Computed values

- rhombohedral Li6TeO6 in R-3: GGA-PBE calculated energy band gap 3.22 eV
- rhombohedral CdSnPAs in R3m, -1.6% [0001] uniaxial strain: PBE+D3 calculated energy band gap 0.00 eV
- β′-MoO3: DFT-LDA calculated energy band gap 1.25 eV; vs observed: MoO3 (Pnma): band gap 2.8 eV (powder, diffuse reflectance)
- orthorhombic PtCoGeSi in Pmc21, -4.5% [100] uniaxial strain: AM05 calculated energy band gap 0.00 eV
- tetragonal BaSrZrSnO6 in P4/nmm: GGA-PBEsol calculated energy band gap 4.35 eV
- rhombohedral BaSrNCl in R3m, same cell size and shape as BaSrNBr: HSE06@PBE calculated energy band gap 2.74 eV
- orthorhombic ordered CdS0.8Se0.2 in Imm2: GLLB-SC calculated energy band gap 2.02 eV
- monoclinic MgSiTe3 in Cm, P = 1.5 GPa: DFT-LDA calculated energy band gap 0.00 eV
- monoclinic Sc2AlY3N6 in P2/m: HSE calculated energy band gap 1.17 eV
- Cs2AgInCl6 double perovskite in Fm-3m: HSE06@PBE calculated energy band gap 2.26 eV
- tetragonal Li2CdSiTe4 in I-4, [100]–[001] shear strain: +6.75%: HSE calculated energy band gap 2.20 eV
- trigonal Ni2In3 in P-3m1, P = 8 GPa: GGA-PBEsol calculated energy band gap 0.00 eV
- MoTe2, 2D sheet: LAK calculated energy band gap 1.10 eV
- orthorhombic Co3NiSi8 in Pmmm, +1.5% [100] uniaxial strain: GGA-PBE calculated energy band gap 0.00 eV
- SnS2, 2D sheet: GGA-PBE calculated energy band gap 1.57 eV
- zinc-blende CdSe, same cell size and shape as CdS: HSE calculated energy band gap 1.43 eV; vs observed: unstrained CdSe (zinc blende, F-43m): band gap 1.71 eV
- rhombohedral LiBiTi2O6 in R3: HSE calculated energy band gap 4.00 eV
- Ga4PAs3 in R3m, +0.5% biaxial strain in the (0001) plane: r2SCAN+D4 calculated energy band gap 0.84 eV; vs observed: Ga4PAs3 (alloy, F-43m): band gap 1.72 eV (film, photoluminescence)
- hexagonal Ag4InGe in P-6m2: GGA-PBEsol calculated energy band gap 0.00 eV
- tetragonal Sr2ZrSnO6 in P4/mmm: r²SCAN calculated energy band gap 4.50 eV
- rhombohedral LiScF4 in R-3m: r²SCAN calculated energy band gap 6.56 eV
- Sn2S3Se in P3m1, +1.5% biaxial strain in the (0001) plane: DFT-LDA calculated energy band gap 0.46 eV
- W2SnS5Se, 2D sheet: HSE06@PBE calculated energy band gap 0.76 eV
- orthorhombic AuTe2I in Pmma, [010]–[100] shear strain: +3%: GGA-PBE calculated energy band gap 0.00 eV